{"formula": "InGaAl₂S₆", "sg": "Cm, #8", "xc": "PBE", "volume [A^3/atom]": 20.7}
{"formula": "w-AlN", "case": "at 12 GPa", "xc": "PBEsol", "average electron effective mass [m₀]": 0.31}
{"formula": "HfZrTi₂O₈", "sg": "Cm, #8", "case": "-3% uniaxial deformation along [010], cell otherwise fixed", "xc": "r2SCAN", "lowest optical-branch frequency at the BZ center (negative for an imaginary mode) [cm^-1]": 99.12, "ε_∞ (isotropic average)": 4.502, "direction-averaged n(0)": 2.122}
{"formula": "InBP₂", "sg": "P4̄m2, #115", "case": "+2% (001) biaxial strain", "xc": "SevenNet-0 (machine-learned potential)", "remark": "without LO-TO splitting", "highest optical phonon frequency at Γ [cm^-1]": 593}
{"formula": "CdAl2Se4", "sg": "Fd-3m", "xc": "r2SCAN", "volume [A^3/atom]": 22.9, "lab value": "CdAl2Se4 (I-4): volume 25.20 Å³/atom (diffraction)"}
{"formula": "tetragonal SrC₂", "sg": "I4/mmm, #139", "xc": "PBEsol", "volume [A^3/atom]": 18.7, "lab value": "volume 19.09 Å³/atom (diffraction)"}
{"formula": "Ga₃AlP₄", "sg": "Cm, #8", "case": "+2% (010) biaxial strain", "xc": "MS2", "harmonic mean of the directional hole effective masses [m₀]": 0.275}
{"formula": "TiGeSi2O8", "sg": "P3m1", "case": "at 20 GPa", "xc": "PBEsol", "average electron effective mass [m₀]": 0.95}
{"formula": "zinc-blende AlAs", "sg": "F4̄3m, #216", "case": "uniaxial [111] strain of -0.75%", "xc": "WC", "harmonic mean of the directional hole effective masses [m₀]": 0.231}
{"formula": "SrNbNi₂Ga₂", "sg": "Imm2, #44", "case": "at 0.5 GPa", "xc": "r2SCAN", "volume [A^3/atom]": 17.8}
{"formula": "HfTaTi₂Si₄", "sg": "Pmm2, #25", "xc": "PET-OMat-S (machine-learned potential)", "volume [A^3/atom]": 15.9}
{"formula": "Sn₄Se₃STe₄", "case": "sheet, both in-plane lattice constants changed by -1%", "xc": "PET-MAD-S 1.6 (machine-learned potential)", "energy difference ΔE with respect to the unstrained lattice [meV atom⁻¹]": 1.946, "mean normal membrane stress (tension positive) [N/m]": -0.705}
{"formula": "PbSnPAs", "sg": "R3m", "xc": "AM05+SOC", "calculated bandgap energy [eV]": 0.00}
{"formula": "tetragonal Ruddlesden-Popper Sr3Hf2O7", "sg": "I4/mmm", "case": "at 1.5 GPa", "xc": "HSE06", "calculated minimum direct band gap [eV]": 5.506}
{"formula": "Ni5Cu3Al4", "sg": "P3m1", "case": "at 10 GPa", "xc": "r2SCAN", "density of states within about 0.4 eV of the Fermi energy [states/eV per atom]": 0.447}
{"formula": "SnO₂", "sg": "P3₁21, #152", "xc": "PBEsol", "density [g/cm^3]": 5.071, "mean NN distance [Å]": 1.960, "lattice parameter along the a axis [Å]": 5.225, "lattice constant c [Å]": 6.262, "closest interatomic contact involving tin [Å]": 1.960, "lab value": "SnO2 (tetragonal, P42/mnm): density 6950 kg/m³ (293 K)"}